Computed values

sodium metaniobate (NaNbO3) (R3m), (0001) in-plane biaxial strain of +2.4% by DFT (PBE) -> calculated minimum vertical band gap 3.557 eV; vs experiment: unstrained NaNbO3 (Pbcm): smallest direct gap 4.45 eV (295 K, spectroscopic ellipsometry)
Ga3InSe3S (P3m1), (0001) in-plane biaxial strain of -0.8% by HSE06@PBE -> calculated minimum vertical band gap 1.599 eV
GaInTl2Se4 (I-42m) by DFT (PBEsol) -> calculated minimum vertical band gap 0.557 eV
VAlC2 (R3m) by GW (G0W0 from PBE) -> calculated minimum vertical band gap 2.133 eV
open-framework elemental silicon (Si24) (Cmcm), +3% biaxial strain parallel to (100), zero out-of-plane strain by HSE06@PBE -> calculated minimum vertical band gap 1.299 eV; vs experiment: unstrained Si (Cmcm): smallest direct gap 1.51 eV (single crystal, optical absorption)
orthorhombic lanthanum indium oxide (Pnma) by r2SCAN0 -> calculated minimum vertical band gap 5.216 eV
GaAl5N6 (P31m) by DFT (r2SCAN) -> calculated minimum vertical band gap 4.404 eV
ZnCd2MgTe4 (Pm), pressure: 3 GPa by PBE0@PBE -> calculated minimum vertical band gap 2.678 eV
GaAlN2 (P4/mmm) by GW (G0W0 from PBE) -> calculated minimum vertical band gap 3.185 eV
ZrHfPb2O6 (P4/mmm) by hybrid DFT (HSE06) -> calculated minimum vertical band gap 3.490 eV
B1 aluminium nitride by WC -> calculated minimum vertical band gap 5.621 eV; vs experiment: AlN (F-43m): smallest direct gap 5.93 eV (film, spectroscopic ellipsometry)
1T-ZrS2 (P-3m1), on the lattice of SnS2 by DFT (PBEsol) -> calculated minimum vertical band gap 1.395 eV